We ran r2SCAN+D3(BJ) on trigonal InGa₄AlN₆ (P3, No. 143) (-1.5% strain applied along the [0001] axis) and found that its atomic volume is 11.8 Å^3/atom.
We ran r2SCAN+rVV10 on tetragonal Ba₂MnMoO₆ (P4/mmm, No. 123) and found that its atomic volume is 13.2 Å^3/atom. When Ba2MnMoO6 (Fm-3m) is measured, the volume is 13.62 Å³/atom (diffraction).
When rhombohedral Mn₂CrTiS₆ (R3, No. 146) is calculated with DFT-PBEsol (remark: not the ground state), the atomic volume is 15.3 Å^3/atom.
When FePt2Pd (Pmmm) is calculated with HISS, the atomic volume is 14.6 Å^3/atom.
We ran WC on LaGaO3 (Imma) and found that its atomic volume is 11.9 Å^3/atom. When LaGaO3 (Pnma) is measured, the volume is 11.74 Å³/atom (diffraction).
When tetragonal MgSc₂GeN₄ (I-42m, No. 121) (-0.5% strain applied along the [100] axis) is calculated with MACE-MPA-0 (machine-learned potential), the atomic volume is 13.5 Å^3/atom.
When GaSiP (R3m) is calculated with PET-OMat-S (machine-learned potential), the atomic volume is 20.7 Å^3/atom.
When triclinic Ag₅Sn₂ (P-1, No. 2) is calculated with DFT-r2SCAN, the atomic volume is 19.4 Å^3/atom.
When C6H2F4 (P21/c) is calculated with HSE06+D3(BJ), the atomic volume is 11.7 Å^3/atom. Experiment gives C6H2F4 (P21/c) a volume of 11.81 Å³/atom (173 K, diffraction).
We ran vdW-DF2 on Sc2STe2 (R-3m) and found that its atomic volume is 29.3 Å^3/atom.
We ran DFT-PBEsol on Mg2TeSe5 (C2/c) and found that its atomic volume is 24.8 Å^3/atom.
When trigonal CoAg₄Cu₃ (P3m1, No. 156) ((10-10) biaxial strain, ε = +0.75%) is calculated with MACE-MPA-0 (machine-learned potential), the atomic volume is 15.2 Å^3/atom.
We ran DFT-r2SCAN on tetragonal HfVO₄ (I4₁md, No. 109) and found that its atomic volume is 11.1 Å^3/atom.
When monoclinic HfZr₂TiTe₈ (P2/m, No. 10) is calculated with r2SCAN+D3(BJ), the atomic volume is 29.8 Å^3/atom.
When orthorhombic Hf₂Ga₃ (Cmcm, No. 63) is calculated with DFT-PBEsol, the atomic volume is 17.4 Å^3/atom. Measurements on Hf2Ga3 (Fdd2) find a volume of 17.53 Å³/atom (diffraction).
We ran EAM (force field) on TaW7 (P4/mmm) (+2% biaxial strain in the (100) plane) and found that its atomic volume is 16.4 Å^3/atom.
When Hf5Te4 (I4/m) (+0.5% biaxial strain in the (001) plane) is calculated with DFT-r2SCAN, the atomic volume is 24.2 Å^3/atom.
We ran DFT-r2SCAN on orthorhombic CsCuZnSe₂ (Cmme, No. 67) and found that its atomic volume is 27.7 Å^3/atom.
We ran rVV10 on monoclinic HfTaNb₂S₈ (C2/m, No. 12) ((100) biaxial strain, ε = +3%) and found that its atomic volume is 21.4 Å^3/atom.
We ran HSE12 on trigonal MnScSb₂ (P-3m1, No. 164) and found that its atomic volume is 24.4 Å^3/atom.
We ran PET-OMat-S+D3(BJ) (machine-learned potential) on C10F8 (P21/c) (at 1.5 GPa) (remark: doubtful: it relaxed to a cell whose proportions differ from the given one's by over 8%) and found that its atomic volume is 11.6 Å^3/atom. Experimentally, C10F8 (P21/c) at ambient pressure has a volume of 11.76 Å³/atom (100 K, diffraction).
We ran DFT-HSE06 on monoclinic HfZrW₂C₄ (P2/m, No. 10) and found that its atomic volume is 11.2 Å^3/atom.
When orthorhombic YMoN₃ (Ama2, No. 40) is calculated with DFT-PBEsol, the atomic volume is 14.3 Å^3/atom.
When monoclinic Na₆CdSn₂ (C2/m, No. 12) (at p = 6 GPa) is calculated with revTPSS, the atomic volume is 23.3 Å^3/atom.
We ran r2SCAN+SOC on tetragonal Ti₂Rh (I4/mmm, No. 139) (at p = 5 GPa) and found that its atomic volume is 14.8 Å^3/atom.
When NpFe2Si2 (I4/mmm) (+1.5% biaxial strain in the (001) plane) is calculated with MACE-MPA-0 (machine-learned potential), the atomic volume is 15.3 Å^3/atom.
We ran DFT-r2SCAN on orthorhombic W₂Ru₅Ir (Amm2, No. 38) and found that its atomic volume is 14.1 Å^3/atom.
When hexagonal Pd₂AgCu₂In (P-6m2, No. 187) (at p = 8 GPa) is calculated with DFT-PBEsol, the atomic volume is 14.1 Å^3/atom.
We ran PBEsol+D3 on rhombohedral RbLaS₂ (R-3m, No. 166) and found that its atomic volume is 29.6 Å^3/atom. As measured, RbLaS2 (R-3m) has a volume of 30.54 Å³/atom (293 K, diffraction).
We ran CHGNet 0.3.0 (machine-learned potential) on trigonal In₄GaAlN₆ (P3, No. 143) and found that its atomic volume is 14.3 Å^3/atom.
When Sr10N4SeS3 (P1) (-3% biaxial strain in the (010) plane) is calculated with DFT-HSE06, the atomic volume is 24.3 Å^3/atom.
When tetragonal MnS (I-4m2, No. 119) is calculated with HSE03, the atomic volume is 22.2 Å^3/atom. In experiments on MnS (F-43m), the volume is 21.95 Å³/atom (diffraction).